Within PBEsol, trigonal BaSi$_{2}$ (P-3m1) is found to have an average volume per atom of 25 A^3/atom. Experimentally, it has a volume of 25.20 Å³/atom (diffraction).
tetragonal Ta$_{4}$AlGe (I422) was studied in r²SCAN+D3(BJ), where its average volume per atom equals 17 A^3/atom.
Within r²SCAN, monoclinic Cd$_{3}$Hg$_{4}$STe$_{6}$ (Cm) is found to have an average volume per atom of 34 A^3/atom.
Within BEEF-vdW, triclinic Ag$_{2}$Zn$_{2}$AlGaSe$_{6}$ (P1) is found to have an average volume per atom of 25 A^3/atom.
monoclinic Rb$_{4}$IrO$_{4}$ (C2/m) was studied in MACE-MPA-0+D3(BJ) (machine-learned potential), where its average volume per atom equals 21 A^3/atom.
Within PBEsol, triclinic ordered Cs$_{0.25}$Rb$_{0.75}$Hg (P1) is found to have an average volume per atom of 42 A^3/atom.
monoclinic Sr$_{2}$Nb$_{2}$O$_{7}$ (C2/m) was studied in SevenNet-0 (machine-learned potential), where its average volume per atom equals 18 A^3/atom. When Sr2Nb2O7 (Cmc21) is measured, the volume is 13.58 Å³/atom (diffraction).
Within PBEsol, hexagonal CaVGe$_{3}$ (P6$_{3}$/mmc) is found to have an average volume per atom of 18 A^3/atom.
Within SevenNet-l3i5 (machine-learned potential), HoCd2 (P6/mmm) is found to have an average volume per atom of 24 A^3/atom.
Within PBEsol, Sc4Rh5In (P4/mmm) is found to have an average volume per atom of 16 A^3/atom.
Within PBEsol, orthorhombic V$_{2}$FePt$_{3}$ (Cmmm) (remark: not the ground state) is found to have an average volume per atom of 14 A^3/atom.
Within HSE06, rhombohedral Cs$_{3}$PS$_{3}$ (R3m) is found to have an average volume per atom of 35 A^3/atom.